Calculated properties

wurtzite ZnSe, (11-20) surface, 6.1 Å thin film by r2SCAN+D4 → computed band gap Eg 2.81 eV [measured: bulk ZnSe (wurtzite, P63mc): band gap 2.8 eV (300 K, direct)]
low quartz (SiO2), (0001) surface, 10.9 Å thin film by HSE06@PBE → computed band gap Eg 5.57 eV [measured: bulk SiO2 (quartz, P3121): band gap 9.0 eV (approximate)]
antifluorite Mg2Ge, (111) surface, 14.8 Å thin film by PW91 → computed band gap Eg 0.46 eV [measured: bulk Mg2Ge (CaF2 type, Fm-3m): band gap 0.57 eV (indirect, optical)]
theta-Al2O3 (space group C2/m), (100) surface, 17.4 Å thin film by hybrid DFT (HSE06) → computed band gap Eg 5.94 eV [measured: bulk Al2O3 (θ, C2/m): band gap 7.4 eV]
chalcopyrite CuInS2 (space group I-42d) by HSE03 → computed band gap Eg 1.03 eV [measured: band gap 1.53 eV (chalcopyrite)]
Ag5AuInSn (space group I2_12_12_1) by DFT (LDA) → computed band gap Eg 0.00 eV
Sn2Sb2Se5 (space group Cm) by WC → computed band gap Eg 0.00 eV
matlockite-type BiOI, 2D sheet, thickness of 3 layers by PBE+D3(BJ) → computed band gap Eg 1.55 eV [measured: bulk BiOI (PbFCl type, P4/nmm): band gap 1.8 eV (approximate)]
CsO3Cl (space group Pmn2_1), (100) surface, 16.4 Å thin film by HSE06@PBE → computed band gap Eg 6.56 eV
Nb2Se3 (space group P2_1/m), (010) surface, 6.9 Å thin film by DFT (r2SCAN) → computed band gap Eg 0.00 eV [measured: bulk Nb2Se3 (P21/m): band gap 0 eV (a metal, no gap)]
AlNbN2Br2 (space group Pm), sheet, 2 layers by RPBE → computed band gap Eg 0.98 eV
Bi2Sb2Se3Te3 (space group Cm), (010) surface, 6.3 Å thin film by DFT (PBE) (remark: doubtful: the gap is so narrow that the bands may be crossed or inverted) → computed band gap Eg 0.14 eV